Calculated properties

Compound, Space group, Case, experiment, Theory, Remark, Result
γ-CuTi-type ZrAg, -, at a pressure of 12 GPa, -, DFT-PBEsol, -, ΔV/V0 -7.885 %
HfRh3, Pm-3m, -, -, DFT (LDA), -, E_form -0.75 eV atom⁻¹
rutile GeO2, P42/mnm, -, band gap = 4.68 eV (rutile), DFT-PBEsol, -, computed minimum direct energy gap 1.574 eV
AlHfC2, P-6m2, -, -, DFT-PBE, -, E_form -0.01 eV atom⁻¹
WC-type niobium nitride, -, +2% biaxial strain parallel to (11-20), unstrained NbN (phase not stated): resistivity = 58 μΩ cm, DFT-PBEsol, doubtful, resistivity ρ at 300 K 31.4 μΩ-cm
rock-salt lithium chloride, -, -, "density = 2.068 g/cm³ (single crystal, 295 K), a = 5.14 Å (cubic, 298 K, asymmetric X-ray film method)", DFT-PBEsol, -, volumetric mass density 2.172 g/cm^3; average nearest-neighbor distance 2.530 angstrom; lattice parameter a 5.061 angstrom; avg. NN distance at the Li site (6 neighbors) 2.530 angstrom
rock-salt calcium sulfide, Fm-3m, -, volume = 23.03 Å³/atom (diffraction), AM05, -, cell volume per atom 22.7 A^3/atom
zinc-blende GaP, F-43m, -, volume = 20.24 Å³/atom (diffraction), GFN1-xTB (tight binding), -, cell volume per atom 22.6 A^3/atom